wurtzite InAs (P63mc), +1% uniaxial strain along [11-20] by LDA => volume per atom 27.7 Å^3/atom [observed: unstrained InAs (F-43m): volume = 27.79 Å³/atom (diffraction)]
PdIrGe (P63mc) by HSE06 => volume per atom 15.0 Å^3/atom
Au<sub>4</sub>BrClCs<sub>6</sub> (No. 139) by r²SCAN+SOC => volume per atom 38.7 Å^3/atom
Y2MoNbSi2 (P-4m2) by PET-OMat-S (machine-learned potential) => volume per atom 20.1 Å^3/atom
CN<sub>3</sub>Zr<sub>4</sub> (No. 164) by r2SCAN => volume per atom 12.3 Å^3/atom
Cu<sub>3</sub>O<sub>4</sub>Sr (No. 65) by WC (remark: doubtful) => volume per atom 13.3 Å^3/atom
AsInPt<sub>5</sub> (No. 123) by PBEsol => volume per atom 16.2 Å^3/atom
Ca<sub>2</sub>Ga<sub>3</sub>SiY<sub>6</sub> (No. 107) by r2SCAN => volume per atom 27.5 Å^3/atom
Ag6S2Se (I4/mmm) by r2SCAN => volume per atom 20.4 Å^3/atom
CuRuZr<sub>4</sub> (No. 65) by r2SCAN => volume per atom 19.2 Å^3/atom
monoclinic silver(I) carbonate by PBEsol => volume per atom 12.3 Å^3/atom [observed: volume = 12.57 Å³/atom (diffraction)]
GeSnO4 (P21/c) by PBEsol => volume per atom 10.7 Å^3/atom
orthorhombic PtSi (Pnma), +3% biaxial strain in the (100) plane by mBEEF => volume per atom 15.1 Å^3/atom [observed: unstrained PtSi (Pnma): volume = 14.95 Å³/atom (diffraction)]
GeHfO<sub>8</sub>Si<sub>2</sub> (No. 35) by PET-OMat-S (machine-learned potential) => volume per atom 9.6 Å^3/atom
Cd<sub>4</sub>Se<sub>5</sub>Sn (No. 139), uniaxial strain ∥ [110]: -2% by LDA => volume per atom 22.4 Å^3/atom
Bi<sub>2</sub>O<sub>6</sub>SrTi (No. 146), pressure: 4 GPa by MACE-MPA-0+D3(BJ) (machine-learned potential) => volume per atom 14.4 Å^3/atom
Cu<sub>2</sub>InLaO<sub>4</sub> (No. 164), under biaxial strain of -3% in the (0001) plane by r2SCAN => volume per atom 15.4 Å^3/atom
Hg<sub>2</sub>Mg<sub>4</sub>SeTe<sub>5</sub> (No. 156) by MACE-MPA-0 (machine-learned potential) => volume per atom 34.5 Å^3/atom
CaBi2HfO6 (R3), -2.4% biaxial strain in the (0001) plane by MN15 => volume per atom 14.2 Å^3/atom
AlN<sub>3</sub>Y<sub>2</sub> (No. 71), under biaxial strain of +0.8% in the (010) plane by r2SCAN => volume per atom 12.9 Å^3/atom
SeTe<sub>2</sub>Zn<sub>3</sub> (No. 119) by PET-MAD-S 1.6+D3(BJ) (machine-learned potential) => volume per atom 26.0 Å^3/atom
ZnYAl4 (P-3m1) by PBEsol => volume per atom 18.5 Å^3/atom
AgHfPdSn (No. 216) by HISS => volume per atom 18.3 Å^3/atom
In<sub>2</sub>S<sub>4</sub>Te (No. 12), under biaxial strain of -2.25% in the (001) plane by MACE-MPA-0+D3(BJ) (machine-learned potential) => volume per atom 25.2 Å^3/atom
Al<sub>3</sub>AsGaN<sub>3</sub> (No. 6) by PBEsol => volume per atom 13.1 Å^3/atom
MoSi<sub>2</sub>Ti (No. 12) by r2SCAN => volume per atom 14.4 Å^3/atom
Zr3Pb (Cmcm) by SevenNet-0 (machine-learned potential) (remark: doubtful) => volume per atom 23.1 Å^3/atom
Ge<sub>2</sub>Si<sub>2</sub>TiV (No. 5) by HSEsol => volume per atom 13.7 Å^3/atom
La<sub>4</sub>Lu<sub>2</sub>O<sub>9</sub> (No. 164) by PBEsol => volume per atom 14.8 Å^3/atom
YNi2Al (P63/mmc) by LAK => volume per atom 17.2 Å^3/atom
Ni<sub>5</sub>Pt (No. 123) by MACE-MPA-0 (machine-learned potential) => volume per atom 11.9 Å^3/atom
CdMg<sub>2</sub>S<sub>4</sub>Zn (No. 156) by PET-OMat-S (machine-learned potential) => volume per atom 23.1 Å^3/atom